With HSE06, we obtain for WSeS in P-3m1 a calculated energy gap of 1.2 eV. Experiment gives WSeS (P3m1) an optical gap of 1.89 eV (film, 1 layer, 4 K, reflectance contrast and photoluminescence).

Calculations on LaPd5Ge2 in Immm with r2SCAN yield a calculated energy gap of 0.0 eV.

Calculations on FeGa2S4 in I-42m with HSE06 yield a calculated energy gap of 2.7 eV.

With HSE06, we obtain for ZnC4N4H2S6 in Pbcn a calculated energy gap of 3.3 eV.

Calculations on MgRh3Ga2 in P-3m1 with r2SCAN yield a calculated energy gap of 0.0 eV.

With HSE06, we obtain for K3Ca2UTe6 in C2/m a calculated energy gap of 1.6 eV.

With HSE06, we obtain for KCeON in R3m a calculated energy gap of 3.2 eV.

With r2SCAN, we obtain for SrCu2GaAl in Imm2 a calculated energy gap of 0.0 eV.